Al<sub>2</sub>ZnGeN<sub>4</sub> (space group Pmn2<sub>1</sub>) was studied in DFT-r2SCAN, where its average volume per atom equals 10.9 Å³/atom. Nb<sub>3</sub>InO<sub>9</sub> (space group P2<sub>1</sub>) was studied in DFT-PBEsol, where its density ρ equals 5.71 g/cm³ and its energy relative to competing phases equals 53 meV/atom. NiAs-type BeSe was studied in HSE06 with spin-orbit coupling where it matters, averaged at 300 K, over all directions, where its average hole effective mass (HSE06) equals 0.43 m_0. Within PBE0, HfSiO4 (space group I41/amd) is found to have an average volume per atom of 10.8 Å³/atom. When it is measured, the volume is 10.73 Å³/atom (diffraction). Ba4Bi3 (space group I-43d) was studied in r2SCAN+rVV10, where its average volume per atom equals 42.5 Å³/atom. In the lab, Ba4Bi3 (I-43d) shows a volume of 41.94 Å³/atom (diffraction). Within derived from AMSET without the carriers' screening of phonons (r2SCAN's bands fitted to HSE06's, with spin-orbit coupling), and from the phonons' Boltzmann equation (r2SCAN), ZnBa<sub>2</sub>As<sub>2</sub> (space group Ibam) is found to have a maximum n-type thermoelectric figure of merit at 600 K (κ<sub>L</sub> scaled from 300 K) of 0.3581. Ag<sub>3</sub>AsSe<sub>4</sub> (space group P2<sub>1</sub>) (NM calculation) was studied in r2SCAN+rVV10, where its average volume per atom equals 24.0 Å³/atom. Na2PtC2 (space group P-3m1) was studied in r2SCAN+rVV10, where its net magnetization equals 0.00 Bohr magnetons per atom. Within r2SCAN+rVV10, Dy2Se2S (space group Pnma) is found to have a formation energy from the elements of -2.26 eV atom⁻¹. Sc6Ni2Cd (space group Immm) was studied in DFT-r2SCAN, where its net magnetization equals 0.00 Bohr magnetons per atom. Within DFT-r2SCAN, InCu<sub>4</sub>Mg (space group F-43m) is found to have a r2SCAN resistivity of a square wire of width 8 nm at 300 K of 20.3 μΩ·cm. Within Boltzmann equation in r2SCAN, Cu2InGaTe4 (space group I-4) is found to have a relative coherence contribution to the lattice thermal conductivity at 300 K (BTE, r2SCAN) of 1.00 %, a lattice thermal conductivity anisotropy ratio κ<sub>max</sub>/κ<sub>min</sub> at 300 K (BTE, r2SCAN) of 1.03, a minimum over directions of the lattice thermal conductivity κ<sub>l</sub> at 300 K from r2SCAN Boltzmann transport of 7.64 W/m·K, a mean fractional phonon linewidth ⟨Γ/ω⟩ at T = 300 K from r²SCAN of 1.2 % and an isotropic average of the lattice thermal conductivity at 300 K at the r2SCAN level of 7.82 W/m·K. BaGe4O9 (space group P-6c2) was studied in DFT-HSE06, where its calculated band gap E<sub>g</sub> equals 4.92 eV. Within r2SCAN, for the best-conducting or the mean polarisation, HfCoGe (space group Pnma) (remark: above a zero of ε1 at 0.38 eV that is too damped to count) is found to have a lowest plasmon energy (best-conducting or mean polarization) of 19.73 eV. Ti<sub>4</sub>CN (space group P2<sub>1</sub>/c) was studied in DFT-r2SCAN, where its ρ<sub>ph</sub>(300 K) along the best-conducting direction (r2SCAN, SOC-corrected where applicable) equals 25.35 μΩ·cm. Within DFT-r2SCAN, GaLuO<sub>3</sub> (space group P6<sub>3</sub>cm) is found to have a max. principal κ<sub>L</sub> (300 K, BTE, r2SCAN) of 17.10 W/m·K.